At the DFT-r2SCAN level, WO2 (space group Fm-3m) (-1% biaxial strain in the (001) plane) shows a cell volume per atom of 9.8 Å³/atom. In experiments on unstrained WO2 (P21/c), the volume is 11.09 Å³/atom (diffraction).
At the r2SCAN+D4 level, Ag$_{2}$La$_{2}$O$_{5}$ (space group C2/m, no. 12) shows a cell volume per atom of 15.0 Å³/atom.
According to DFT-PBEsol, ZnLiRbS$_{2}$ (space group C2/c, no. 15) (biaxially strained by +3% in the (100) plane) has a cell volume per atom of 22.4 Å³/atom.
According to DFT-PBEsol, Al$_{2}$GaInN$_{4}$ (space group I$\bar{4}$2m, no. 121) (biaxially strained by -1.2% in the (001) plane) has a cell volume per atom of 11.7 Å³/atom.
According to SCAN+rVV10, Al$_{2}$Se$_{5}$ (space group C2/m, no. 12) (-3% axial strain in the [010] direction) has a cell volume per atom of 24.6 Å³/atom.
According to SOGGA11, CdCu$_{2}$SiS$_{4}$ (space group Pmn2$_{1}$, no. 31) has a cell volume per atom of 19.5 Å³/atom. As measured, CdCu2SiS4 (Pmn21) has a volume of 19.24 Å³/atom (diffraction).
According to DFT (LDA), thallium arsenic selenide (space group R3m, no. 160) (P = 0.5 GPa) has a cell volume per atom of 26.1 Å³/atom. In the lab, Tl3AsSe3 (R3m) at ambient pressure shows a volume of 28.50 Å³/atom (diffraction).
According to DFT-r2SCAN, Ga$_{2}$PdAgTi$_{2}$ (space group P$\bar{6}$m2, no. 187) has a cell volume per atom of 15.7 Å³/atom.